Within DFT (PBE), cubic MoC is found to have a volume of 10.4 Å³/atom.

B2 CsCl was studied in DFT (PBEsol) (remark: without LO-TO splitting), where its top optical phonon equals 94 cm-1. Measurements on CsCl (Pm-3m) find a highest zone-centre phonon of 101 cm⁻¹ (film, far-infrared transmission).

Within DFT (r2SCAN), Cu$_6$Sn$_5$ (space group C2/c, monoclinic) (-3% biaxial strain in the (001) plane) is found to have a volume of 17.2 Å³/atom. In experiments on unstrained Cu6Sn5 (C2/c), the volume is 17.78 Å³/atom (diffraction).

Mg$_4$PdZn (space group C2/m, monoclinic) (-0.5% uniaxial strain along [010]) was studied in SevenNet-l3i5 (machine-learned potential) (remark: doubtful: it relaxed to a cell whose proportions differ from the given one's by over 8%), where its volume equals 18.9 Å³/atom.